Calculated properties

Formula; Symmetry; Case; Theory; Remark; Cell volume per atom [A^3/atom]; expt.
C₃Ge₃Si₄Sn₂; Cm; -; GGA-PBEsol; -; 16.9; -
ordered Hf₁.₅Zr₀.₅N; Amm2; (100) in-plane biaxial strain of -0.75%; GGA-PBE; -; 15.5; -
Ni₂Sn; P6₃/mmc; -; LDA; -; 13.0; -
Co3ZnSi5; P3m1; -; PET-OMAD-S (machine-learned potential); -; 12.8; -
HfZrO4; Pc; -1% biaxial strain in the (001) plane; GGA-PBEsol; -; 10.9; -
ScAlO₃ (scandium aluminate); R3c; -1% [11̄00] uniaxial strain; MACE-MPA-0+D3(BJ) (machine-learned potential); -; 9.8; unstrained ScAlO3 (Pnma): volume 9.30 Å³/atom (283 K, diffraction)
ordered Ga₀.₇₅Al₀.₂₅As; Cm; +3% [001] uniaxial strain; PET-OMat-S (machine-learned potential); -; 24.1; -
ordered Hf₀.₅Ti₀.₅O₂; C2; (001) in-plane biaxial strain of -1%; GGA-PBEsol; -; 12.5; -
Ba2ZrTiO6; Pmm2; -; rigid-ion Morse (force field); doubtful; 13.9; -
TiBr4; C2/c; -; PBE+D3(BJ); -; 29.0; TiBr4 (Pa-3): volume 35.67 Å³/atom (diffraction)
O₆RuSn₂Ta; Pmm2; -; AM05; -; 12.8; -
TiSb (titanium monoantimonide); F4̄3m; -; PET-OMAD-S (machine-learned potential); -; 29.4; TiSb (P63/mmc): volume 22.91 Å³/atom (diffraction)
CoNiRu; Imm2; -; PET-OMat-S (machine-learned potential); -; 11.6; -
CoGe₃Pd₂Ti₃; Amm2; -; PET-OMat-S (machine-learned potential); -; 15.2; -
tetragonal lithium indium oxide; -; -; PBEsol+D3(BJ); -; 10.8; -
PbSnO₃ (lead metastannate); R3c; -; SevenNet-l3i5 (machine-learned potential); -; 14.2; PbSnO3 (Fd-3m): volume 15.39 Å³/atom (diffraction)
GeIn₂O₇Si; Cm; +0.8% [001] uniaxial strain; GGA-PBEsol; -; 12.5; -
Bi₂O₆ScTi; R3; -; GGA-PBE; -; 13.3; -
face-centered cubic antimony; -; -; GGA-PBE; -; 27.4; volume 24.49 Å³/atom (diffraction)
D022 VAl3; I4/mmm; +3.6% biaxial strain in the (001) plane; r²SCAN; -; 15.3; -
HgCdSe2; P3m1; -; GGA-PBE; -; 31.0; -
hcp strontium; -; -; rev-vdW-DF2; -; 55.4; Sr (Fm-3m): volume 56.32 Å³/atom (diffraction)
CdSSe4; Pmn21; -1.6% uniaxial strain along [100]; MACE-MPA-0+D3(BJ) (machine-learned potential); -; 31.2; -
HfN₆TiZr₄; Cm; (100) in-plane biaxial strain of -3.6%; MACE-MPA-0 (machine-learned potential); -; 11.2; -
alpha-quartz silica; -; (0001) in-plane biaxial strain of -2%; LDA; -; 11.4; unstrained SiO2 (P3221): volume 12.56 Å³/atom (298 K, diffraction)
PtSi₄Ti₃; Pm; +1% [010] uniaxial strain; PET-OMat-S (machine-learned potential); -; 15.0; -
CsZr2P2; I4/mmm; -; GGA-PBE; -; 31.2; -
Nb₃Te₄; P6₃/m; -; SevenNet-0 (machine-learned potential); -; 26.5; volume 25.69 Å³/atom (diffraction)
ordered Sn₀.₂₅Ge₀.₇₅; P3m1; -; GGA-PBE; -; 27.1; -
ordered Ba₀.₅Sr₀.₅TiO₃; P4/mmm; +3% [001] uniaxial strain; rigid-ion Morse (force field); -; 12.6; -
C; Fd-3m; at 6 GPa; PET-MAD-S 1.6 (machine-learned potential); -; 5.5; C (Fd-3m) at ambient pressure: volume 5.67 Å³/atom (323 K, diffraction)
ScAs (scandium arsenide); P6₃/mmc; starting from the NiAs-type structure; GGA-PBEsol; -; 20.5; ScAs (Fm-3m): volume 20.39 Å³/atom (diffraction)